First-principles data

intermetallic ScTa2Ru (Immm, orthorhombic); HISS; calculated band gap: 0.00 eV
intermetallic ZrRh5In4 (P4/mmm, tetragonal); r²SCAN; cell volume per atom: 16.7 Å^3/atom
B11 AuTi (P4/nmm, tetragonal), Pd-for-Au substitution (Pd_Au), sublattice concentration 1/16; MS0 (remark: doubtful: it includes the strain energy of another functional's geometry); substitution energy: -0.11 eV
TiIrGe (P-62c), neutral Ir vacancy (10-fold site), 36-atom cell, from the pure elements; TM (remark: doubtful: it includes the strain energy of another functional's geometry); E_f: 2.68 eV
SrPdMnGe2 (I-4m2); PBEsol; magnetization M: 0.62 μ_B/atom
ZrTi2H4 (Fd-3m), Sn substituting for Ti, 1 in 16; r²SCAN; substitution energy: -0.53 eV
(010)-oriented orthorhombic BeSiN2 surface, 14.4-Å-thick slab; r²SCAN; EA: 2.69 eV
zirconium molybdenum germanide ZrMoGe (Pnma, orthorhombic), (100)-oriented surface, 14.0-Å-thick slab; r²SCAN; vacuum work function: 3.01 eV
copper zinc tin sulfide Cu2ZnSnS4 (I-42m, tetragonal); r²SCAN; B_0: 77 GPa; vs measured: Cu2ZnSnS4 (ordered kesterite, I-4): bulk modulus = 74 GPa (300 K, high-pressure powder XRD)
CuY3GeS7 (P63, hexagonal), Cl-for-S substitution (Cl_S) (site 2 of 3), sublattice concentration 1/28; LDA (remark: doubtful: it includes the strain energy of another functional's geometry); substitution energy: 0.69 eV
sodium thallium iodide Na4TlI5 (Immm, orthorhombic), (001)-oriented surface, 11.5-Å-thick slab; r²SCAN; ionization potential (IP): 5.25 eV
MgHgZnSe3 (P3m1), neutral Hg-on-Se antisite (next to 1 Mg and 3 Zn), 24-atom cell; r²SCAN; mean radial displacement of the defect's first coordination shell (positive outward): 0.149 angstrom; maximum host-atom displacement: 0.213 angstrom
SrAu3 (R-3m), (11-20) surface, 9.3 Å film; HSE06; calculated band gap: 0.00 eV
barium magnesium aluminum arsenide Ba2MgAl2As4 (C2/m, monoclinic); r²SCAN; electron effective mass m*: 0.33 m₀
LaAu4Ga3 (P4/mmm); r²SCAN; a-axis lattice constant: 4.490 angstrom; cell length c: 7.976 angstrom
GaSc4C2Sb (P-6m2, hexagonal); PBEsol; formation energy per atom: -0.69 eV per atom